DFT results

Q: What does B1WC give for strontium oxide (SrO) in Pm-3m, no. 221?
A: The volume per atom is 14.6 A^3/atom.
Experiment gives SrO (Fm-3m) a volume of 17.18 Å³/atom (diffraction).

Q: What does HSE give for Ga2SeTe2 in Imm2, no. 44 (+1.5% [100] uniaxial strain)?
A: The theoretical Eg^dir is 1.921 eV, the strain energy is 1.245 meV atom⁻¹ and the uniaxial stress (tension positive) is 0.962 GPa.
Measurements on unstrained Ga2SeTe2 (defect zincblende with ordered vacancy planes, F-43m) find a band gap of 1.22 eV (optical transmission and reflectance).

Q: What does AM05 give for Na2H4ScO4Cl in P4/nmm, no. 129 (fixed Na2H4AlO4Cl cell)?
A: The theoretical energy band gap is 4.87 eV.

Q: What does DFT-LDA give for Cr2NiGe in P4/mmm (remark: without LO-TO splitting)?
A: The maximum zone-center phonon frequency (no LO-TO splitting) is 321 cm⁻¹.

Q: What does vdW-DF3-opt2 give for C4H8N10O8 in P-1, no. 2 (remark: doubtful)?
A: The hole conductivity effective mass (directional harmonic mean) is 6.839 m_e.

Task: estimate the r2SCAN+rVV10 result for MoSnS2Te2 in P-3m1 (remark: doubtful: the cell's symmetry or starting geometry may have kept it from a lower structure).
Answer: near-Fermi-level density of states (DOS, window half-width ≈ 0.2 eV) 0.566 states/eV per atom

Q: What does HSE06+D3 give for SiH8 in I-4m2 (at 0.5 GPa)?
A: The volume per atom is 10.6 A^3/atom.

Q: What does LAK give for Ni2SnSb in P-6m2, no. 187 (under biaxial strain of +2.25% in the (11-20) plane)?
A: The volume per atom is 18.3 A^3/atom.